Computed values

At the HSE06@PBE level, the (11-20) surface of InGaN2 in P3m1 (8.4 Å film) shows a calculated band gap of 1.7 eV. As measured, In0.5Ga0.5N (alloy, wurtzite, P63mc) has a band gap of 1.75 eV (film, 295 K, optical absorption).
At the PBE level, the Ge1 S4 Sc2 (100) surface in I4̄m2, no. 119 (5.2 Å thick film) shows a calculated band gap of 1.0 eV.
According to PBE+D3, the (11-20) surface of CaCd2P2 in P-3m1 (4.3 Å film) has a calculated band gap of 1.4 eV. Experimentally, bulk CaCd2P2 (P-3m1) has a band gap of 1.58 eV (powder, photoluminescence).
According to PBE0@PBE, the ferroelectric sodium nitrite (010) surface (8.1 Å thick film) has a calculated band gap of 4.5 eV. Measurements on bulk NaNO2 (Imm2) find an optical gap of 3.14 eV (single crystal, 298 K, approximate, optical absorption edge).